{"formula": "RbOsF₆", "sg": "R-3m, no. 166", "xc": "vdW-DF2", "volume per atom [Å³ per atom]": 17.1}
{"formula": "YBiO3", "sg": "R-3", "case": "at 2 GPa", "xc": "SCAN", "calculated E_gap [eV]": 2.91, "measured": "YBiO3 (defective fluorite-type cubic, Fm-3m): smallest direct gap 3.6 eV (film, spectroscopic ellipsometry and optical transmission)"}